First-principles data

B4 zinc oxide, (10-10) facet, 5.6 Å film / LDA+U / ionization potential 6.68 eV [lab value: ionisation energy 7.82 eV ((10-10) face)]
palladium diphosphide (PdP2) (C2/c) / DFT-PBEsol / energy of formation -0.47 eV per atom
2H-WSSe, 2D form, 3 layers / vdW-DF-cx (remark: doubtful) / ionization potential 3.88 eV
ordered Sn0.5Ge0.5O2 (P21/c), (010) facet, 9.3 Å film / DFT-PBE / ionization potential 7.96 eV
Si6GeC5 (P31m), neutral Si vacancy (site 1 of 3), 36-atom cell / DFT (r2SCAN) (remark: doubtful: the moment doesn't fit the electron count, so bands are partly filled on this k-mesh) / net spin moment of the cell 0.532 μB / largest spin moment on one atom 0.109 μB
CdSiCTe (R3m), (11-20) surface, 3.9 Å film / WC / ionization potential 5.34 eV
ordered In0.5Ga0.25Al0.25N (Pm), neutral gallium vacancy, 32-atom cell / DFT-PBE / mean outward shift of the defect site's first shell of neighbours 0.351 Å / largest shift of a host atom 0.419 Å
WTaSi4 (C2/m), neutral tungsten vacancy, 36-atom cell / DFT-PBEsol / density of states within about 0.4 eV of the Fermi level 0.299 states/eV per atom